First-principles data

optB86b-vdW predicts that Na substituting for Ca in scheelite-type CaMoO4 in I41/a (1 in 8) (remark: doubtful) has a net spin moment of the cell of 0.453 μB and a largest spin moment on one atom of 0.022 μB.
optPBE-vdW gives the Y_Zr defect in MgZrNb₂O₈ in P2 (1 in 4) a net spin moment of the cell of 0.999 μB and a largest spin moment on one atom of 0.158 μB.
HSE06 predicts that the neutral Vac_Sn defect in a sheet of Sn₂PtS₆ (27-atom cell, from the pure elements) has a defect formation energy of 4.97 eV.
r2SCAN predicts that the (110) surface of EuHg in Pm3̄m (8.1 Å film) has a work function of 2.93 eV.
MS0 predicts that the Sb_Te defect (site 2 of 2) in Pt₂SSe₂Te in Cm (16.7% Sb) has a density of states within about 0.4 eV of the Fermi level of 0.180 states/eV per atom.
r2SCAN predicts that the (010) surface of Pb5S2SeTe2 in C2/m (8.7 Å film) has a surface energy of 0.26 J/m².
PET-OMat-S (machine-learned potential) predicts that the (10-10) surface of MgFe2 in P63/mmc (12.4 Å film) has a surface energy of 1.46 J/m².
HSE06 gives the (010) surface of LaYS₃ in P2₁/m (11.9 Å film) an electron affinity of 3.50 eV.
HLE17 gives the (100) surface of Ga2BN3 in Imm2 (8.8 Å film) a calculated band gap of 2.39 eV.
r2SCAN predicts that the C_N defect (site 2 of 6) in Zr₄TiNbN₆ in P3m1 (1 in 24) (remark: doubtful: the cells may differ in a second way, such as a distortion that only some of them made, so their differences needn't come from the stated change) has a density of states within about 0.4 eV of the Fermi level of 0.352 states/eV per atom.
r2SCAN gives the (101) surface of V₄W₃ in I4/mmm (9.1 Å film) a density of states within about 0.2 eV of the Fermi level of 0.983 states/eV per atom.
HSE06 predicts that the (100) surface of Al₂O₃ in Cmc2₁ (19.4 Å film) has an electron affinity of 6.34 eV. In the lab, Al2O3 (phase not stated) shows an electron affinity of 1.92 eV.
HSE06 predicts that the neutral Se_P defect in Sc₄PSe₂S in P2/m (32-atom cell, from the pure elements) (remark: doubtful: it includes the strain energy of another functional's geometry) has a defect formation energy of 0.38 eV.
optPBE-vdW predicts that the Cu_Co defect in natrochalcite-type NaH₃Co₂Mo₂O₁₀ (1 in 4) (remark: doubtful) has a largest spin moment on one atom of 2.556 μB.
HSE06 predicts that the neutral Vac_Pt defect (site 5 of 5) in NbMnPt₁₄ in P4/mmm (32-atom cell) has a density of states within about 0.4 eV of the Fermi level of 0.688 states/eV per atom, a spin polarisation near the Fermi level of -1.67 % and a largest spin moment on one atom of 4.393 μB.
vdW-DF-cx predicts that a slab model of the (110) surface of Pd₂Au₈Ag (about 8 Å thick (on the ordered crystal's own axes)) has a density of states within about 0.2 eV of the Fermi level of 0.283 states/eV per atom.
optB88-vdW gives the neutral Vac_N defect (next to 4 Ge) in HfGe₄SiN₈ in R3m (28-atom cell, from the pure elements) (remark: doubtful: it includes the strain energy of another functional's geometry) a defect formation energy of 2.58 eV.
r2SCAN gives GdNiGa in P6̄2m a density of states within about 0.4 eV of the Fermi level of 0.649 states/eV per atom, a spin polarisation near the Fermi level of 2.79 % and a largest spin moment on one atom of 6.884 μB.
r2SCAN predicts that a (010) film of YPt2In (about 9 Å thick (on the ordered crystal's own axes), with Cd for the outermost In) has a work function of 4.16 eV.
HSE06 gives the neutral Vac_O defect (next to 3 Mo) in Ni₂Mo₃O₈ in P6₃mc (26-atom cell) a calculated widest gap near the Fermi level of 2.032 eV, a calculated gap between filled and empty levels of 2.032 eV, a net spin moment of the cell of 8 μB and a largest spin moment on one atom of 1.748 μB. Experiment gives undoped Ni2Mo3O8 (polar hexagonal A2Mo3O8 (kamiokite type), P63mc) a band gap of 1.7 eV (single crystal, optical transmittance).
vdW-DF2 predicts that Mg2SiGeO6 in C2/m has an energy of formation of -2.46 eV per atom.
MACE-MPA-0 (machine-learned potential) predicts that MnFe₂Ni₃ in C2/m has an energy of formation of 0.01 eV per atom.
HSE06 gives a vanadium dopant on a zinc site in rock salt ZnO (12.5% V) (remark: doubtful: the cell may not be fully relaxed) a calculated widest gap near the Fermi level of 2.199 eV and a calculated gap between filled and empty levels of 0.487 eV. Measurements on undoped ZnO (adamantine, P63mc) find a band gap of 3.3 eV (300 K).
HSE06 predicts that the neutral Mo_Ag defect (site 2 of 2) in Mo₁₂PtAg₂Al in P2/m (32-atom cell) has a density of states within about 0.4 eV of the Fermi level of 0.610 states/eV per atom.
HSE06 gives SrMnTeO₆ in P312 a calculated widest gap near the Fermi level of 4.035 eV, a calculated gap between filled and empty levels of 4.035 eV and a largest spin moment on one atom of 2.748 μB.
PBEsol predicts that the Pb_Al defect in 211 MAX phase Nb₂AlC (1 in 8) has a density of states within about 0.4 eV of the Fermi level of 0.373 states/eV per atom.
LDA predicts that the neutral Vac_Br defect in a sheet of YHBrI (36-atom cell) (remark: doubtful) has an ionization potential of 4.21 eV.
HSE06 predicts that Ga substituting for P in Ag3PSe4 in Pmn21 (1 in 4) has a calculated widest gap near the Fermi level of 1.241 eV and a calculated gap between filled and empty levels of 0.000 eV.
HSE06 gives the neutral Vac_Sb defect in CuSbS₂ in P1̄ (32-atom cell) a calculated widest gap near the Fermi level of 1.513 eV and a calculated gap between filled and empty levels of 0.000 eV. In experiments on CuSbS2 (Pnma), the optical gap is 1.4 eV (taken as an indirect edge, at an unstated temperature, by diffuse reflectance, on a powder).
PET-OMAD-S (machine-learned potential) gives the neutral Vac_La defect in LaPtSn in P31m (27-atom cell, from the pure elements) a defect formation energy of 3.32 eV.
HSE06 predicts that Nb substituting for Sc in Sc2C in P-3m1 (1 in 18) has a density of states within about 0.4 eV of the Fermi level of 0.576 states/eV per atom.
HSE06 predicts that PdNiGe in P31m has a density of states within about 0.4 eV of the Fermi level of 0.204 states/eV per atom.